{"formula": "AsLiMn", "sg": "No. 129", "case": "+2% [110] uniaxial strain, lateral dimensions fixed", "xc": "DFT-PBEsol", "DOS within ~0.2 eV of EF [states/eV per atom]": 0.421, "degree of spin polarisation around EF [%]": 2.61, "largest local magnetic moment (spin contribution) [Bohr magnetons]": 1.688, "strain-induced change in total energy [meV per atom]": 3.127, "uniaxial normal stress (compression negative) [GPa]": 3.585, "experiment": "unstrained AsLiMn (tetragonal, antiferromagnetic, P4/nmm): ordered moment 3.72 μB (for Mn, 1.6 K, neutron powder diffraction)"}
{"formula": "ordered K0.75Na0.25CuMoN2", "sg": "No. 119", "case": "P = 3 GPa", "xc": "DFT-PBE", "unit-cell edge length a [Å]": 7.241, "unit-cell edge length c [Å]": 12.05, "calculated density [g cm⁻³]": 4.679, "mean NN distance [Å]": 2.144, "minimum distance from N to its nearest neighbors [Å]": 1.964, "longest N bond length in the first coordination shell [Å]": 2.130}
{"formula": "GeMgN2", "sg": "No. 156", "xc": "DFT (LDA)", "remark": "doubtful; without LO-TO splitting", "highest optical phonon frequency at Γ [1/cm]": 836}
{"formula": "MoSi2-type CuHf2", "sg": "No. 139", "xc": "SevenNet-l3i5 (machine-learned potential)", "atomic volume [Å^3/atom]": 18.7, "experiment": "volume 18.64 Å³/atom (diffraction)"}
{"formula": "rock salt AgCl", "case": "strained +1.5% in shear between [001] and [110]", "xc": "DFT-PBEsol", "remark": "without LO-TO splitting", "highest optical phonon frequency at Γ [1/cm]": 120, "experiment": "unstrained AgCl (Fm-3m): highest zone-centre phonon 119 cm⁻¹ (25 K, far-infrared reflection)"}
{"formula": "cubic SrVO3", "sg": "Pm-3m", "xc": "DFT-PBEsol", "DOS within ~0.2 eV of EF [states/eV per atom]": 0.315, "degree of spin polarisation around EF [%]": 10.38}
{"formula": "C6Si5Sn", "sg": "No. 146", "case": "(0001) plane strained biaxially by +1.6%", "xc": "DFT-PBEsol", "harmonic average of the effective mass of holes over crystal directions [m0]": 0.599, "strain-induced change in total energy [meV per atom]": 9.211, "avg. in-plane stress (+ = tension) [GPa]": 8.092}
{"formula": "CrFeLa2O6", "sg": "No. 123", "xc": "SevenNet-l3i5 (machine-learned potential)", "remark": "not the ground state", "lowest optical phonon frequency at Γ (imaginary shown as negative) [1/cm]": -63.57}
{"formula": "BiCs3", "sg": "No. 225", "case": "P = 2 GPa", "xc": "GW (G0W0@LDA)", "computed energy gap [eV]": 1.46, "experiment": "BiCs3 (phase not stated) at ambient pressure: band gap 0.5 eV"}
{"formula": "In2O3", "sg": "No. 160", "xc": "LAK", "remark": "doubtful: it includes the strain energy of another functional's geometry", "formation energy per atom [eV per atom]": -1.93, "experiment": "In2O3 (Ia-3): formation enthalpy -925.27 kJ/mol (298 K)"}
{"formula": "ordered MgGe0.5Si0.5O3", "sg": "No. 9", "case": "+3.6% [010] uniaxial strain, lateral dimensions fixed", "xc": "DFT-PBE", "remark": "doubtful", "harmonic average of the effective mass of holes over crystal directions [m0]": 4.385}
{"formula": "wurtzite ZnS", "sg": "P63mc", "case": "started as wurtzite", "xc": "DFT-PBEsol", "formation energy per atom [eV per atom]": -0.81, "experiment": "ZnS (β, F-43m): formation enthalpy -203 kJ/mol"}
{"formula": "tetragonal RuTa", "xc": "PW91", "atomic volume [Å^3/atom]": 16.1, "experiment": "volume 15.96 Å³/atom (diffraction)"}
{"formula": "MgZnO2", "sg": "R-3m", "case": "-2.4% biaxial strain in the (0001) plane", "xc": "DFT-PBEsol", "atomic volume [Å^3/atom]": 9.2}
{"formula": "AsB6N5", "sg": "No. 155", "xc": "r2SCAN+rVV10", "atomic volume [Å^3/atom]": 10.6}
{"formula": "YPt2InBi", "sg": "P4/nmm", "xc": "DFT-r2SCAN", "atomic volume [Å^3/atom]": 23.4}
{"formula": "HfS2", "case": "sheet", "xc": "HSE06@PBE", "computed energy gap [eV]": 2.04}
{"formula": "Te4Zr3", "sg": "No. 166", "xc": "DFT-PBE", "remark": "doubtful: it includes the strain energy of another functional's geometry", "formation energy per atom [eV per atom]": -0.64}
{"formula": "ordered Ga0.5Al0.5P0.5As0.5", "sg": "No. 156", "case": "(0001) plane strained biaxially by -1%", "xc": "DFT-PBEsol", "computed energy gap [eV]": 1.01}
{"formula": "Na2BeSiO4", "sg": "Pc", "xc": "DFT-r2SCAN", "remark": "doubtful: it includes the strain energy of another functional's geometry", "formation energy per atom [eV per atom]": -2.71}
{"formula": "HfO2", "sg": "No. 29", "case": "[100] axis strained uniaxially by +0.8%", "xc": "DFT-PBEsol", "lowest optical phonon frequency at Γ (imaginary shown as negative) [1/cm]": 119.4}
{"formula": "AsI3", "sg": "No. 148", "case": "P = 1.5 GPa", "xc": "rev-vdW-DF2", "harmonic average of the effective mass of holes over crystal directions [m0]": 0.752}
{"formula": "ordered CaCd0.5Zn0.5S2", "sg": "No. 123", "xc": "DFT-PBE", "formation energy per atom [eV per atom]": -1.25}
{"formula": "Mo2N", "sg": "No. 166", "xc": "rev-vdW-DF2", "formation energy per atom [eV per atom]": -0.39, "experiment": "Mo2N (phase not stated): formation enthalpy -19.5 kcal/mol, or -0.282 eV/atom (298.15 K, combustion calorimetry)"}